Simulation summary

When Al5Cu2Ni3(100) (space group Cmmm) (8.1 Å slab) is calculated with SG4, the density of states within about 0.2 eV of the Fermi level is 0.477 states/eV per atom.

When Cs3RbLi4Si2O8 (space group P1) is calculated with HSE06, the theoretical band gap is 5.8 eV.

We ran HSE06 on GaMn4Ge (space group Cmcm) and found that its net moment is 2.6 μB per atom.

When a La-for-Y substitution in ZnPd4Sc2Y (space group R-3m) (1 of 4 replaced) is calculated with PBEsol, the substitution energy is 0.5 eV.

We ran BEEF-vdW on a Ge-for-Al substitution in ordered Sc0.25In0.5Al0.25N (space group R3m) (1 of 4 replaced) (remark: doubtful: it includes the strain energy of another functional's geometry) and found that its substitution energy is 3.6 eV.

When Ta substituting for Ge in chalcopyrite ZnGeAs2 (space group I-42d) (1 in 8) is calculated with PBEsol, the theoretical widest gap near the Fermi level is 0.303 eV and the theoretical gap between filled and empty levels is 0.000 eV. Experimentally, undoped ZnGeAs2 (chalcopyrite, I-42d) has a band gap of 1.15 eV (at Γ).

We ran HSE06 on Ru4Mn2Mo5Ta (space group I4mm) (remark: doubtful: it includes the strain energy of another functional's geometry) and found that its energy of mixing from Ta3MnRu2 and Mo3MnRu2 in the P4/mmm structure is 265.0 meV/atom.

When a neutral Sc-on-Cu antisite (site 1 of 2) in Y5ScCu4 (space group P4/mmm) (40-atom cell) is calculated with BEEF-vdW, the density of states within about 0.4 eV of the Fermi level is 1.082 states/eV per atom.

We ran PBEsol+DMFT on a Fe-for-Al substitution in SnAl2Ag9 (space group P4/mmm) (1 of 4 replaced) and found that its largest lasting moment of a d shell in the paramagnet is 2.877 μB and its largest instantaneous moment of a d shell is 2.949 μB.

We ran SCAN+rVV10 on the (001) surface of wolframite-type GaTaO4 (space group P2/c) (9.9 Å film) (remark: doubtful: it includes the strain energy of another functional's geometry) and found that its surface energy is 1.8 J/m².

When the (10-10) surface plane of CaO (calcia) (space group P63/mmc) (10.3 Å slab) is calculated with HISS, the theoretical smallest direct gap is 4.360 eV. In experiments on bulk CaO (Fm-3m), the smallest direct gap is 7.08 eV (assigned to Γ though others put the least direct gap at X, at an unstated temperature).

When Cu5Pt(001) (space group P2/m) (18.7 Å slab) is calculated with r2SCAN, the density of states within about 0.2 eV of the Fermi level is 0.335 states/eV per atom.

When CoCaSi(100) (space group P4/nmm) (13.5 Å slab) is calculated with r2SCAN, the theoretical band gap is 0.0 eV.

We ran PBEsol on a neutral O interstitial defect in Mo6WTa5 (space group Immm) (24-atom simulation cell) and found that its density of states within about 0.4 eV of the Fermi level is 0.544 states/eV per atom.

When W3MnB8 (space group Pm) is calculated with r²SCAN-L, the theoretical band gap is 0.0 eV.

We ran HSE06 on CuAg5Au6(001) (space group Immm) (18.2 Å slab) and found that its work function is 4.5 eV.

When AuPd2Zr2 (space group Cmcm) is calculated with EAM (force field), the lowest optical phonon at the zone centre (negative if imaginary) is 59.60 cm⁻¹.

When Zn2PdAg3Mg2 (space group Fmmm) is calculated with LDA (VWN), the density of states within about 0.4 eV of the Fermi level is 0.299 states/eV per atom.

When a neutral O monovacancy in RuCaO4 (space group I41) (relative to the pure elements, supercell of 24 atoms) is calculated with r2SCAN, the defect formation energy is 2.4 eV.

When ordered In0.5Ga0.5Se (space group C2/m) is calculated with MACE-MPA-0+D3(BJ) (machine-learned potential), the lowest optical phonon at the zone centre (negative if imaginary) is 18.84 cm⁻¹.

We ran r²SCAN+SOC on ordered Ga0.6Al0.4P0.8Sb0.2(11-20) (space group R3m) (5.9 Å slab) and found that its ionization potential is 5.3 eV.

We ran LDA on the (010) surface of W4Mo2C3 (space group Cm) (18.0 Å film) and found that its density of states within about 0.2 eV of the Fermi level is 0.658 states/eV per atom.

When Be2CaN2(100) (space group I4/mcm) (5.5 Å slab) is calculated with HSE06, the surface energy is 2.3 J/m².

We ran PET-OMat-S (machine-learned potential) on GaPtBa(001) (space group P213) (10.2 Å slab) and found that its surface energy is 0.6 J/m².